We ran QSGW on Li₂PbGeSe₂S₂ [Fmm2] and found that its theoretical smallest direct gap is 3.335 eV.
When Sb₂S₂Se [R3̄m] (biaxially strained by -0.75% in the (0001) plane) is calculated with LDA (VWN), the theoretical smallest direct gap is 0.564 eV. As measured, Sb2S2Se (alloy, Pnma) has a band gap of 1.42 eV (film, optical transmission).
We ran RS-DDH on SrGa₄Se₇ [C2/c] and found that its theoretical smallest direct gap is 2.076 eV.
When Cu₂HgGeTe₂SSe [Cm] (-1.2% uniaxial strain parallel to [001]) is calculated with HSE (remark: doubtful), the theoretical smallest direct gap is 0.514 eV.